Computed values

With LDA, we obtain for a neutral Li interstitial in In2Ga2SSe3 [P3m1] (32-atom cell) a calculated largest gap near E_F of 0.385 eV and a calculated occupied-unoccupied gap of 0.000 eV.
With HSE06, we obtain for CuPt-ordered As2GaIn [#160] a calculated largest gap near E_F of 0.614 eV and a calculated occupied-unoccupied gap of 0.614 eV. In the lab, Ga0.5In0.5As (alloy) shows a band gap of 0.8 eV (polycrystal, 100 K, direct, n = 5e16 to 2.5e18 cm-3, photoconductivity).
With PBE0, we obtain for AlAs2In2P [#8] a calculated largest gap near E_F of 2.091 eV and a calculated occupied-unoccupied gap of 2.091 eV.
With mBJ, we obtain for SnSi3 [P-4m2] a calculated largest gap near E_F of 0.788 eV and a calculated occupied-unoccupied gap of 0.788 eV.
Calculations on a F-for-O substitution (next to 1 Ga) in GaInO6Sc2 [#8] (1 in every 18 substituted) with PBE yield a calculated largest gap near E_F of 2.328 eV and a calculated occupied-unoccupied gap of 0.000 eV.
With rev-vdW-DF2, we obtain for a P-for-S substitution (site 2 of 4) in Ga3InS4 [#156] (1 in every 16 substituted) (remark: doubtful: the moment doesn't fit the electron count, so bands are partly filled on this k-mesh) a calculated largest gap near E_F of 0.631 eV and a calculated occupied-unoccupied gap of 0.000 eV.
With PBE0, we obtain for BaO2 [#62] a calculated largest gap near E_F of 5.876 eV and a calculated occupied-unoccupied gap of 5.876 eV.
Calculations on a neutral Mg vacancy (site 2 of 4) in Mg4SSe3 [#160] (32-atom supercell) with LDA yield a calculated largest gap near E_F of 1.949 eV and a calculated occupied-unoccupied gap of 0.090 eV.
With LDA, we obtain for a neutral N vacancy (site 2 of 6) in Ga5InN6 [#8] (36-atom supercell) a calculated largest gap near E_F of 1.779 eV and a calculated occupied-unoccupied gap of 0.000 eV.
With r2SCAN+D3(BJ), we obtain for a Cl-for-Se substitution (site 1 of 3) in Cd8S4Se3Te [#6] (1 in every 6 substituted) a calculated largest gap near E_F of 0.554 eV and a calculated occupied-unoccupied gap of 0.000 eV.
With r²SCAN, we obtain for a neutral Co vacancy in CoCl2 [C2/m] (36-atom cell) a calculated largest gap near E_F of 0.929 eV and a calculated occupied-unoccupied gap of 0.083 eV. Measurements on undoped CoCl2 (R-3m) find an optical gap of 3.35 eV (single crystal, charge-transfer absorption edge).
Calculations on a neutral N vacancy (site 1 of 6) in Al3Ga2InN6 [#1] (24-atom supercell) with HSE06 (remark: doubtful: the k-mesh, or the interpolation on it, may be too coarse) yield a calculated largest gap near E_F of 1.868 eV, a net spin magnetic moment per cell of 0.995 Bohr magnetons and a maximum local spin moment of 0.149 Bohr magnetons.